Compound  Symmetry  Case  Method  Remark  Result  measured
rutile-type vanadium(II) fluoride  -  (001) in-plane biaxial strain of +1%  PBEsol  -  volume 12 Å³/atom  unstrained VF2 (P42/mnm): volume = 12.44 Å³/atom (diffraction)
Janus SnSSe  P3m1, trigonal  -  PET-OMat-S+D3(BJ) (machine-learned potential)  -  bulk modulus 35 GPa  -
ZrSSe  -  two-dimensional crystal  HSE06  -  calculated band gap 1.3 eV  -
WPF  P-6m2, hexagonal  -  LDA  doubtful: it includes the strain energy of another functional's geometry  formation energy -0.5 eV/atom  -
ordered Sn0.5Ge0.5Se0.75Te0.25  Pm, monoclinic  -  rev-vdW-DF2  -  hole mass (harmonic mean over directions) 0.301 m_e  -
WAl  Cmmm, orthorhombic  -  PW91  -  volume 15 Å³/atom  -
t-zirconium dioxide  -  -  AM05  -  volume 11 Å³/atom  volume = 11.13 Å³/atom (diffraction)
NbTaC  P2/m, monoclinic  (001) in-plane biaxial strain of -0.5%  PET-OMat-S (machine-learned potential)  -  energy relative to the unstrained cell 0.969 meV/atom; mean in-plane stress, positive in tension -2.179 GPa  -
Ga2NP  P3m1, trigonal  (0001) in-plane biaxial strain of -1%  PBE  -  volume 16 Å³/atom  -
ZrHfCN  P3m1, trigonal  -  optB88-vdW  without LO-TO splitting  highest zone-center phonon frequency 695 cm-1  -
Ta2YLaO8  C2, monoclinic  (001) in-plane biaxial strain of -0.75%  SevenNet-0 (machine-learned potential)  -  energy relative to the unstrained cell 0.810 meV/atom; mean in-plane stress, positive in tension -1.331 GPa  -
PdIrGd2Si2  Pmc2_1, orthorhombic  -  PBE+U  -  formation energy -0.9 eV/atom  -